First-principles data

PET-MAD-S 1.6 (machine-learned potential) predicts that Al6P5As [P3m1] has a softest optical mode frequency at q = 0 (negative if unstable) of 57.78 cm-1.

optB88-vdW predicts that B2NP [R3m] has an average volume per atom of 8.9 Å³/atom.

DFT-PBE predicts that Ho9Cr4Pd [P6_3/mmc] has an average volume per atom of 24.2 Å³/atom.

DFT-PBE predicts that Mg2SnSiO6 [R3] (+2.4% uniaxial strain parallel to [0001]) has a theoretical band-gap energy of 3.37 eV.

DFT-PBEsol predicts that zinc-blende InP [F-43m] (-1.2% biaxial strain in the (001) plane) has a theoretical smallest direct gap of 0.583 eV. Experimentally, unstrained InP (F-43m) has a band gap of 1.35 eV (300 K).

DFT-PBEsol predicts that Ge3S2Se [P-3m1] has a formation energy of -0.27 eV/atom.

DFT-r2SCAN gives α2-Ti3Ga (-1.5% uniaxial strain parallel to [11-20]) a strain-induced change in total energy of 1.453 meV atom⁻¹ and an axial stress under uniaxial loading (tensile positive) of -2.100 GPa.

revPBE+D3(BJ) gives 4H-zinc(II) sulfide [P6_3mc] (under biaxial strain of -3% in the (0001) plane) an average volume per atom of 18.4 Å³/atom. Experimentally, unstrained ZnS (4-layer polytype, P63mc) has a volume of 19.81 Å³/atom (diffraction).

DFT-PBEsol predicts that Sc2InGaO6 [P-3m1] (-1% biaxial strain in the (0001) plane) has a softest optical mode frequency at q = 0 (negative if unstable) of 70.35 cm-1 and a mean clamped-ion dielectric constant of 4.727.

DFT-r2SCAN predicts that InSc2N3 [P-3m1] (constrained to the YSc2N3 lattice) has a theoretical smallest direct gap of 2.458 eV.

EAM (force field) gives PdPt2 [P-3m1] (constrained to the PdNi2 lattice) a softest optical mode frequency at q = 0 (negative if unstable) of 73.48 cm-1.

DFT-r2SCAN gives CsVBr3 [P63/mmc] (+3% biaxial strain in the (10-10) plane) (remark: not the ground state) a softest optical mode frequency at q = 0 (negative if unstable) of 21.54 cm-1.

GLLB-SC predicts that GeSi2N4 [Imma] (+2.4% uniaxial strain parallel to [100]) has a theoretical smallest direct gap of 3.534 eV.

PBE+D3(BJ) gives Sb2SeTe2 [R3m] (+1% uniaxial strain parallel to [11-20]) a theoretical smallest direct gap of 0.185 eV. When unstrained Sb2SeTe2 (alloy, R-3m) is measured, the band gap is 0.42 eV (98 K, FTIR).

revPBE+D3(BJ) predicts that AuTeI [P2_1/c] (under biaxial strain of -3% in the (010) plane) has a theoretical band-gap energy of 0.58 eV. When unstrained AuTeI (P21/c) is measured, the optical gap is 0.9 eV (approximate value, spectral reflectance).

DFT-r2SCAN predicts that tetratantalum hafnium pentacarbide (HfTa4C5) [Immm] (+0.5% uniaxial strain parallel to [001]) has a first-shell C bond distance (max.) of 2.279 angstrom and an average strain perpendicular to the loading direction of -0.116 %.